Computed values

AgCuNiSn in R3m by MACE-MPA-0 (machine-learned potential) (remark: without LO-TO splitting) → highest Γ-point phonon frequency 196 cm^-1
B₂NP in P-6m2 by rev-vdW-DF2 → V/N 12.2 Å³ per atom
AlB₃P₄ in P-43m, +4.5% [111] uniaxial strain by PW91 → average electron effective mass 0.35 mₑ
Pb₃Hf₂SnO₉ in P4mm by PBEsol → ρ 9.816 g cm⁻³, avg. NN distance rNN 2.139 Å, cell parameter a 4.110 Å, average distance from the Hf site to its 6 nearest neighbors 2.074 Å
ordered Cd₀.₅Zn₀.₅Cl₂ in C2/m, under biaxial strain of +2.4% in the (100) plane by HSE06@PBE → computed lowest direct bandgap 4.845 eV
ordered Zr₀.₂₅Ti₀.₇₅O₂ in C222, under biaxial strain of -1.5% in the (010) plane by LDA+U → V/N 12.0 Å³ per atom
Pb₂ScTaO₆ in P4/mmm, at p = 4 GPa by r²SCAN → V/N 13.2 Å³ per atom
ordered Si₀.₅Ge₀.₅ in R-3m by PBE → hole effective mass (harmonic mean over directions) 0.086 mₑ
AlB₃N₂P₂ in P-6m2 by r²SCAN+rVV10 (remark: doubtful: it includes the strain energy of another functional's geometry) → E_f -0.18 eV per atom
TiReSe4 in P-6m2 by LDA (remark: doubtful: it includes the strain energy of another functional's geometry) → E_f -0.59 eV per atom
SnPb₂SiGe₄ in Amm2, under biaxial strain of +1.5% in the (010) plane by r²SCAN → computed Eg 0.00 eV
TaNO in C2/m, -0.8% biaxial strain in the (001) plane by PBEsol (remark: doubtful) → hole effective mass (harmonic mean over directions) 0.995 mₑ
MgZnAl₄O₈ in F-43m, at p = 10 GPa by PBE → cell parameter a 8.040 Å, ρ 4.161 g cm⁻³, avg. NN distance rNN 1.910 Å, minimum first-shell distance around Al 1.905 Å, maximum first-shell Al–neighbour separation r_max 1.910 Å, relative volume variation -4.754 %
Mn₂CoNi in Pmmm by PET-OMat-S (machine-learned potential) → V/N 10.6 Å³ per atom
Cd₂MgS₃ in P3m1 by PBEsol (remark: without LO-TO splitting) → highest Γ-point phonon frequency 355 cm^-1
ordered Ge₀.₂₅Sn₀.₇₅O in Cm by r²SCAN+rVV10 → E_f -1.25 eV per atom
SnSeTe, 2D form by LDA (remark: doubtful) → work function 5.18 eV
MnFe₂ in P-3m1, under biaxial strain of +0.75% in the (10-10) plane by revTPSS → net spin moment 1.79 Bohr magnetons per atom
PbO, 2D form, uniaxial ε = +0.5% along the shortest lattice translation by r²SCAN → softest optical mode frequency at q = 0 (negative if unstable) 52.49 cm^-1
ScGa₂AlN₄ in P3m1, ε_biax = +3.6% in the (0001) plane, all other strains zero by PET-OMat-S (machine-learned potential) → strain energy Es 35.39 meV per atom, mean in-plane stress σ∥ (positive = tensile) 11.94 GPa
ZrTiSe4 in P-4m2 by PET-OMat-S (machine-learned potential) → V/N 23.2 Å³ per atom [measured: ZrTiSe4 (P2/m): volume 23.13 Å³/atom (diffraction)]
ordered Sn₀.₅₆₂₅Si₀.₄₃₇₅ in Cmm2, under biaxial strain of +0.8% in the (001) plane by MACE-MPA-0 (machine-learned potential) → strain energy Es 0.742 meV per atom, mean in-plane stress σ∥ (positive = tensile) 0.524 GPa
CoPdB in Ima2 by PBEsol → computed Eg 0.00 eV
BaPSe₃ in P2₁/c by HSE06@PBE → computed lowest direct bandgap 3.080 eV
LiCrPO4 in I-4 by PBEsol → average electron effective mass 2.30 mₑ
ordered Hf₀.₂₅Ti₀.₇₅O₂ in Cm, sheared by +1.2% between the [001] and [010] axes by PBEsol → avg. NN distance rNN 1.868 Å, minimum first-shell distance around Ti 1.761 Å, maximum first-shell Ti–neighbour separation r_max 2.178 Å
HfTiO4 in Pc, +0.5% uniaxial strain along [100] by MACE-MPA-0+D3(BJ) (machine-learned potential) → V/N 10.9 Å³ per atom
CrMnB₈ in P2/m by PET-OMat-S (machine-learned potential) → V/N 7.3 Å³ per atom
WMoCo6 in P-6m2, +2% uniaxial strain along [11-20] by PBE → density of electronic states g(E) within roughly 0.2 eV on either side of the Fermi level 0.709 states/eV per atom, spin polarisation in the vicinity of the Fermi level -19.05 %, max. atomic spin moment ms 0.395 μB, strain energy Es 4.953 meV per atom, uniaxial stress (tension positive) 6.891 GPa
NiSi2 in Fm-3m by r²SCAN → V/N 13.1 Å³ per atom [measured: volume 13.17 Å³/atom (diffraction)]
Sn₃S₅Se in P3m1 by PBE+D3 → V/N 23.9 Å³ per atom
ordered Hf₀.₂₅Zr₀.₇₅S₂ in Pmmm by PBE → E_f -1.26 eV per atom